| compound | symmetry | method | volume [Å³/atom] | lab value |
|---|---|---|---|---|
| ScInS2 | R-3m | r²SCAN+rVV10 | 22.3 | - |
| zirconium dichloride (ZrCl2) | P3m1 | r²SCAN+rVV10 | 21.2 | ZrCl2 (R3m): volume = 21.33 Å³/atom (diffraction) |
| Ti2V2O9 | R-3m | DFT-r2SCAN | 19.5 | - |
| NaIrO3 | Imma | DFT-r2SCAN | 10.9 | - |
| Sr(OH)2·2H2O | Fmm2 | r²SCAN+rVV10 | 9.9 | - |
| TiNbS4 | C2/m | r²SCAN+rVV10 | 19.3 | - |
| Rb2CoSe2 | Ibam | r²SCAN+rVV10 | 30.9 | - |
| Er2RhIr | P4/mmm | DFT-r2SCAN | 19.1 | - |